DFT results

## rhombohedral ordered Hg0.5Zn0.5Te (R3m, rhombohedral)
Stillinger-Weber (force field) results
mean atomic volume: 30.9 A^3/atom

## tetragonal Sc1 V1 Zn2 (P4/mmm, tetragonal), nonmagnetic calculation
DFT (LDA) results
mean atomic volume: 14.8 A^3/atom

## Ru2RhCo (Pmm2), +3% biaxial strain in the (001) plane
PET-OMat-S (machine-learned potential) results
mean atomic volume: 13.7 A^3/atom

## C40 NbSi2
DFT-PBE results
mean atomic volume: 14.7 A^3/atom
measured: volume 14.60 Å³/atom (diffraction)

## delta′-NbN, ε_biax = -0.5% in the (0001) plane
DFT-PBE results
mean atomic volume: 10.7 A^3/atom
measured: unstrained NbN (P63/mmc): volume 10.55 Å³/atom (diffraction)

## β-Hg2MoO4, +2.4% [001] uniaxial strain
rev-vdW-DF2 results
mean atomic volume: 18.2 A^3/atom

## rhombohedral Li2 Mo1 O6 Zr1 (R3, rhombohedral)
DFT-PBE results
mean atomic volume: 11.0 A^3/atom

## orthorhombic ordered TiSi0.5Ge0.5 (Pmmm, orthorhombic), at 20 gigapascals
DFT-PBEsol results
mean atomic volume: 13.2 A^3/atom

## B2NSb (P3m1)
SevenNet-0 (machine-learned potential) results
remark: doubtful: it relaxed to a cell whose proportions differ from the given one's by over 8%
mean atomic volume: 11.3 A^3/atom

## Sr2HfGeO6 (Fm-3m)
r²SCAN+rVV10 results
mean atomic volume: 12.2 A^3/atom

## cubic La3 O12 Sc4 Y1 (Im-3m, cubic)
DFT-PBEsol results
mean atomic volume: 12.9 A^3/atom

## monoclinic ordered HfS1.2Se0.8 (Cm, monoclinic)
SevenNet-0+D3(BJ) (machine-learned potential) results
mean atomic volume: 22.4 A^3/atom